Computed values

rocksalt AgCl(001), t_film = 8.4 Å
functional: PBEsol
conduction band minimum below the vacuum level: 4.1 eV
experimental value: AgCl (Fm-3m): electron affinity 3 eV

Ca₂CuO₂Br₂, substitutional Te on the Br site in a sheet, 1 out of 8
functional: PW91
remark: doubtful
workfunction: 5.7 eV

NiGa₂S₄ [P3̄m1]
functional: LDA (VWN)+U
remark: not the ground state
maximum local spin moment: 1.480 μB

WMoCuAl₅ [P4/mmm], neutral Cu on the Mo site, supercell of 32 atoms
functional: optB88-vdW
density of states N(E) averaged over approximately EF ± 0.4 eV: 0.270 states/eV per atom

TiWAl₆ [P4/mmm], neutral vacant W site, supercell of 32 atoms
functional: PBE
mean outward NN displacement Δr around the defect: -0.014 Å
largest displacement of a host atom: 0.101 Å

Ni2AuAg [C2/m], (010) surface, 6.9 Å film
functional: EAM (force field)
surface energy: 1.3 J/m²

WO2F2 [Pmc21], sheet, 2 layers
functional: rev-vdW-DF2
theoretical lowest direct bandgap: 3.034 eV

Si₄H, sheet, chlorine replacing the outermost hydrogen
functional: optB86b-vdW
theoretical energy gap: 0.9 eV

InGaNAs [R3m], neutral N vacancy, under -1% of biaxial strain in the (0001) plane (on the ordered crystal's own axes), 28-atom cell
functional: PBEsol
density of states N(E) averaged over approximately EF ± 0.4 eV: 0.203 states/eV per atom

Li₂Zn₃Te₄ [P4̄3m]
functional: PBEsol
average ε∞: 7.899

CdSbS₂Cl [Pnma]
functional: PBE
volume: 25 Å³ per atom
experimental value: volume 23.80 Å³/atom (293 K, diffraction)

SnSSe [P3m1], sheet, thickness 1 layer
functional: PBE+D3
cleavage energy Ecl: 0.3 J/m²

HfS₂, sheet
functional: PBE
conduction band minimum below the vacuum level: 6.0 eV

bct In
functional: PBE
K0: 35 GPa
experimental value: bulk modulus 41.1 GPa (tetragonal, 298 K)

Ge5SnSiC5 [Pm]
functional: r²SCAN
calculated density: 5.610 g/cm3
mean nearest-neighbor separation: 1.938 Å
a: 6.134 Å
b-axis lattice constant: 3.279 Å
unit cell dimension c: 8.392 Å
lattice angle β of the conventional cell: 91.44 °

ordered GaAs₀.₅Sb₀.₅ [R3m], substitutional Se on the Sb site (site 2 of 2), 1 out of 8
functional: PET-OMat-S (machine-learned potential)
ΔE_sub: -0.5 eV